Within PET-OMAD-S (machine-learned potential), SnGeSeTe [R3m] is found to have a cell volume per atom of 26.3 Å3/atom.
Ga5InP2As4 [P3m1] was studied in GGA-PBEsol, where its lattice constant a equals 3.982 Å and its lattice parameter c equals 19.79 Å.
Within GGA-PBEsol, a Sn atom occupying a Ga lattice site (Sn_{Ga}) (site 1 of 2) in AlGaInP3 [C2] (1 in every 6 substituted) is found to have a lattice constant a of 5.638 Å, a b lattice parameter of 16.83 Å, a lattice parameter c of 5.622 Å, a ⟨dNN⟩ (dopant site, 4-fold coordination) of 2.538 Å and a volume change per atom of 1.682 %.
platinum(II) sulfide (101) [P4_2/mmc] (15.3 Å thick) was studied in GGA-PBEsol, where its ionization potential equals 5.47 eV.
Within GGA-PBEsol, the (11-20) surface of HgCdSTe [R3m] (6.7 Å film) (remark: doubtful: it includes the strain energy of another functional's geometry) is found to have a surface energy of 0.29 J/m^2.
Within DFT-LDA, a sheet of Sb2Se3 [Pnma] (2 layers) (remark: doubtful) is found to have an electron effective mass of 0.19 m_0.
Within PET-OMAD-S (machine-learned potential), Cu2CdSnTe2S2 [Fmm2] is found to have a bulk modulus B0 of 58 GPa.
Within GGA-PBEsol, cubic strontium disilicide (001) (8.1 Å thick) is found to have an electron work function of 3.65 eV.
Within GGA-PBE, the (110) surface of TiVSi4 [F222] (8.1 Å film) is found to have an electron work function of 4.14 eV.
Within GGA-PBE, NiRuGe2 (001) [P2_1] (4.7 Å thick) (remark: doubtful) is found to have a DOS within ~0.2 eV of EF of 0.461 states/eV per atom.
A 2D form of gallium selenide [P-6m2] (2L) was studied in PBE+D3(BJ), where its electron affinity χ equals 3.96 eV. In experiments on GaSe (phase not stated), the electron affinity is 3.35 eV.
Within SCAN, a neutral W-on-Al antisite defect (W_{Al}) (site 6 of 7) in Al4W [P1] (W-rich case, periodic cell with 30 atoms) (remark: doubtful: it includes the strain energy of another functional's geometry) is found to have an E_f of 0.86 eV.
Within GGA-PBE, GeSi5 (100) [I-4m2] (3.9 Å film with H-terminated surfaces) is found to have an electron affinity χ of 2.99 eV.
Within rigid-ion Morse (force field), Ti4SnGeO12 [C222] is found to have a maximum zone-centre vibrational frequency of the computational cell of 993.6 cm-1.
Ni3Co6V2Ta [R-3m] was studied in GGA-PBEsol, where its E_f equals -0.26 eV/atom.
Within GGA-PBE, α-MgH2 [P42/mnm] is found to have a lattice constant a of 4.504 Å, a lattice parameter c of 3.008 Å, a crystal density of 1.432 g/cc, an average nearest-neighbor distance of 1.939 Å and a shortest nearest-neighbor distance of 1.939 Å. As measured, MgH2 (P42/mnm) has a = 4.518, c = 3.023 Å (300 K, synchrotron powder XRD) and a density of 1.45 g/cm³.
Within GGA-PBEsol, HfNi2Si2 [I4/mmm] is found to have a cell volume per atom of 13.2 Å3/atom.
Within LAK, rock-salt TiN [Fm-3m] (remark: doubtful: the k-mesh, or the interpolation on it, may be too coarse) is found to have a DOS within ~0.4 eV of EF of 0.405 states/eV per atom.
Within SevenNet-0 (machine-learned potential), Hf2ZrTiO8 [Cmm2] is found to have a cell volume per atom of 12.4 Å3/atom.
Within AM05, the (110) surface of Nb [Im-3m] (11.7 Å film) (remark: doubtful: it includes the strain energy of another functional's geometry) is found to have a surface energy of 2.32 J/m^2. As measured, Nb (Im-3m) has a mean surface energy of 2.1 J/m² (high temperature, printed temperature unit doubtful).
Within DFT-LDA, an In atom occupying a Ge lattice site (In_{Ge}) (site 1 of 6) in Ge6STe5 [P1] (1 in every 12 substituted) (remark: doubtful: it includes the strain energy of another functional's geometry) is found to have a ΔE_sub of -0.09 eV.
Within AM05, Zn5S2Te3 [R3m] is found to have an electron effective mass of 0.12 m_0.
Pb3SSeTe (010) [Imm2] (12.6 Å thick) was studied in GGA-PBE, where its average nearest-neighbor distance equals 2.877 Å, its height difference between the highest and lowest nuclei in the film equals 10.20 Å and its shortest nearest-neighbor distance equals 2.720 Å.
cubic sodium thiophosphate (001) (6.9 Å thick) was studied in GGA-PBEsol, where its surface energy equals 0.30 J/m^2.